First-principles data

According to HISS, Co1 Si1 Zr1 (Pnma) (+1.5% biaxial strain in the (100) plane) has a calculated E_gap of 0.00 eV.
At the HSE level, F6 Hf1 Sr1 (R-3) shows a calculated E_gap of 9.34 eV.
At the GGA-PBEsol level, Ge1 La1 N1 V1 (P4/nmm) (on the lattice of LaNiGeN) shows a calculated E_gap of 0.00 eV.
At the r²SCAN level, CeNi (Cmcm) (+0.5% uniaxial strain along [010]) shows a calculated E_gap of 0.00 eV. When unstrained CeNi (Cmcm) is measured, the band gap is 0 eV (a metal, no gap).
According to HSE, Bi2 Hf1 O6 Pb1 (R3) has a calculated E_gap of 3.31 eV.
At the WC level, LuPt7 (Fm-3m) shows a calculated E_gap of 0.00 eV.
At the HSE06+D3(BJ) level, C10H10F6IN2P (C2/m) (-0.5% biaxial strain in the (100) plane) shows a calculated E_gap of 4.70 eV.
According to HISS, Cd1 Pb2 S4 Sn1 (R-3m) (on the lattice of Pb2CdSnSe4) has a calculated E_gap of 1.24 eV.
At the r²SCANh level, alpha-magnesium pyrovanadate (P21/c) (-1% uniaxial strain along [010]) shows a calculated E_gap of 4.53 eV.
According to GGA-PBEsol, Mo2 Ni1 (I4/mcm) (-0.8% biaxial strain in the (001) plane) has a calculated E_gap of 0.00 eV.
At the DD-RSH-CAM level, Mg2 N3 Ta1 (C2/c) (+1.5% uniaxial strain along [010], other dimensions held) shows a calculated E_gap of 3.07 eV.
According to HSE06+D3, CdI2-type hafnium disulfide (+2% uniaxial strain along [0001], other dimensions held) has a calculated E_gap of 1.98 eV. As measured, unstrained HfS2 (1T, CdI2-type, P-3m1) has a band gap of 1.99 eV (300 K, optical absorption).
According to WC, Li3In (I4/mmm) has a calculated E_gap of 0.00 eV.
At the LDA level, C2H7ClN4O5 (P21/c) (at 2 GPa) shows a calculated E_gap of 4.74 eV.
At the HSE level, Hg4 S3 Se1 (P-4m2) shows a calculated E_gap of 0.28 eV.
According to GW (G0W0@r²SCAN), Mo1 O8 V2 (Cmm2) (+1.5% uniaxial strain along [100]) has a calculated E_gap of 1.96 eV.